Formula & Space group & Theory & Result & lab value \\
\hline
Zr$_4$SnC$_3$ & P6$_3$/mmc, no. 194 & r²SCAN & d$_{NN}$(Zr–C) 2.26 Å; d$_{NN}$(Zr–Sn) 3.11 Å & - \\
Na$_2$CaTeS$_4$ & Imma, no. 74 & r²SCAN & mean atomic volume 22.6 Å^3/atom & - \\
Sc$_3$ZrCu$_8$ & P3m1, no. 156 & r²SCAN & mean atomic volume 14.7 Å^3/atom & - \\
La3IrIn3Ge2 & P-62m & r²SCAN & D(E$_F$) 0.26 per eV per atom & - \\
Cs$_3$KCd$_2$Sn$_2$ & Pm, no. 6 & HSE06 & calculated energy gap 0.66 eV & - \\
C$_{12}$H$_8$IN$_3$ & P-1, no. 2 & r²SCAN+rVV10 & 2p-projected electron count per C site in the occupied bands 2.8; centre of gravity of the occupied C 2p states with respect to the top of the valence band -4.87 eV; 1s-projected electron count per H site in the occupied bands 0.7; centre of gravity of the occupied H 1s states with respect to the top of the valence band -5.94 eV; 2p-projected electron count per N site in the occupied bands 3.2; centre of gravity of the occupied N 2p states with respect to the top of the valence band -3.99 eV & - \\
Y$_2$ZnGe & P2$_1$/m, no. 11 & r²SCAN & Ge NQCC (absolute value) 9.10 MHz; frequency of the uppermost Ge NQR line 1.52 MHz & - \\
BiSiTe3 & P-31m & GW (G0W0@r²SCAN) & calculated smallest direct gap 1.44 eV; QP weight at the VBM 0.77; CBM quasiparticle weight Z 0.78; calculated electronic band gap E$_g$ with SOC included 0.62 eV; calculated spin-orbit-corrected direct band-gap energy 0.62 eV & BiSiTe3 (R-3): band gap 0.25 eV (infrared absorption edge) \\
Hf$_3$Ru$_2$Pd & P4/mmm, no. 123 & r²SCAN & C11 320 GPa; C12 107 GPa; C13 152 GPa; C33 237 GPa; C44 70.9 GPa; C66 59.5 GPa & - \\
Ag$_2$AlSnTe$_4$ & I-4, no. 82 & r²SCAN+rVV10 & d$_{NN}$(Al–Te) 2.63 Å; d$_{NN}$(Ag–Te) 2.76 Å; d$_{NN}$(Sn–Te) 2.93 Å & - \\
MgTaCo$_4$ & F-43m, no. 216 & r²SCAN & 5d-projected electron count per Ta site in the occupied bands 4.3; Ta 5d-band center vs. E$_F$ (occupied states) -2.88 eV; 3d-projected electron count per Co site in the occupied bands 7.8; Co 3d-band center vs. E$_F$ (occupied states) -2.69 eV & - \\
Mg$_2$MnVO$_6$ & P1, no. 1 & HSE06 & maximum absolute local magnetic moment on Mn (atomic-sphere integration) 3.22 μ_B; maximum absolute local magnetic moment on V (atomic-sphere integration) 0.13 μ_B & - \\